Crystal, Space group, Functional, Volume [Å³/atom], measured
molybdenum mononitride, "I4/mmm, no. 139", PET-OMat-S (machine-learned potential), 12, MoN (P63mc): volume 10.01 Å³/atom (diffraction)
Y3Lu2AlO9, "P31m, no. 157", GGA-PBEsol, 13, -